DFT results

intermetallic TaGa3 (I4/mmm) by GGA-PBEsol → density ρ 10.40 g cm⁻³, mean distance to the closest neighbouring atom 2.682 Å, unit-cell edge length a 3.792 Å, cell length c 8.658 Å, average distance from the Ta site to its 12 nearest neighbors 2.812 Å; vs expt.: a = 3.79, c = 8.94 Å (diffraction)
LuInO3 (I4/mcm) by GGA-PBE → density ρ 8.420 g cm⁻³, mean distance to the closest neighbouring atom 2.144 Å, unit-cell edge length a 5.783 Å, cell length c 7.968 Å, average distance from the In site to its 6 nearest neighbors 2.125 Å; vs expt.: LuInO3 (P63cm): density 8.3 g/cm³
rock-salt SiC (Fm-3m) by GGA-PBEsol → density ρ 4.062 g cm⁻³, mean distance to the closest neighbouring atom 2.016 Å, unit-cell edge length a 4.032 Å, minimum nearest-neighbour distance for Si 2.016 Å; vs expt.: SiC (4-layer polytype, P63mc): density 3.18 g/cm³ (ceramic, sintered, mixed 4H/6H, powder with 0.38 wt% O)
In2GaAlN4 (P1), P1 order with 67% unlike pairs by GGA-PBEsol → density ρ 6.039 g cm⁻³, mean distance to the closest neighbouring atom 1.963 Å, unit-cell edge length a 6.651 Å, b-axis length 7.477 Å, cell length c 7.480 Å
O4 Si1 Zr1 (Imm2) by GGA-PBE → density ρ 2.087 g cm⁻³, mean distance to the closest neighbouring atom 1.714 Å, unit-cell edge length a 5.902 Å, b-axis length 10.04 Å, cell length c 9.845 Å, average distance from the Zr site to its 4 nearest neighbors 1.959 Å; vs expt.: O4 Si1 Zr1 (zircon, I41/amd): density 4.7 g/cm³ (298 K)
bismuth lead oxide (BiPbO2) (P6_3/mmc) by GGA-PBE → density ρ 9.148 g cm⁻³, mean distance to the closest neighbouring atom 2.324 Å, unit-cell edge length a 3.605 Å, cell length c 14.46 Å, average distance from the Bi site to its 2 nearest neighbors 2.273 Å
O1 Pb1 S1 (P4/nmm) by PBE+D3(BJ) → density ρ 8.191 g cm⁻³, mean distance to the closest neighbouring atom 2.511 Å, unit-cell edge length a 3.716 Å, cell length c 7.494 Å, average distance from the Pb site to its 4 nearest neighbors 2.281 Å
Na3P (Fm-3m) by GGA-PBEsol → density ρ 1.997 g cm⁻³, mean distance to the closest neighbouring atom 2.999 Å, unit-cell edge length a 6.927 Å, average distance from the P site to its 8 nearest neighbors 2.999 Å; vs expt.: Na3P (P63/mmc): density 1.74 g/cm³
CaIrO3-type Ga2O3 (Cmcm) by GGA-PBE → density ρ 6.443 g cm⁻³, mean distance to the closest neighbouring atom 1.971 Å, unit-cell edge length a 2.815 Å, b-axis length 9.385 Å, cell length c 7.314 Å, minimum nearest-neighbour distance for Ga 1.956 Å; vs expt.: Ga2O3 (α (corundum), R-3c): density 6.4762 g/cm³ (297 K, X-ray density)
Br6 Rb2 Se1 (Fm-3m) by GGA-PBEsol → density ρ 4.224 g cm⁻³, mean distance to the closest neighbouring atom 2.821 Å, unit-cell edge length a 10.47 Å, average distance from the Rb site to its 12 nearest neighbors 3.701 Å
C1 Si2 (P3m1) by GGA-PBE → density ρ 2.931 g cm⁻³, mean distance to the closest neighbouring atom 1.970 Å, unit-cell edge length a 3.215 Å, cell length c 8.630 Å, average distance from the C site to its 4 nearest neighbors 1.936 Å
tantalum tungsten hafnium carbide (Ta4WHf2C7) (Cm) by r²SCAN → density ρ 14.09 g cm⁻³, mean distance to the closest neighbouring atom 2.215 Å, unit-cell edge length a 13.89 Å, b-axis length 3.174 Å, cell length c 7.785 Å, lattice angle β of the conventional cell 112.1 °